Calculated properties

Measurements on unstrained ZnY (Pm-3m) find a volume of 22.56 Å³/atom (diffraction). When CsCl-type ZnY (+3% uniaxial strain parallel to [001]) is calculated with MACE-MPA-0 (machine-learned potential), the volume is 23.1 Å³/atom.
Measurements on Cd (P63/mmc) find a volume of 21.59 Å³/atom (diffraction). When hcp Cd is calculated with PBE, the volume is 22.0 Å³/atom.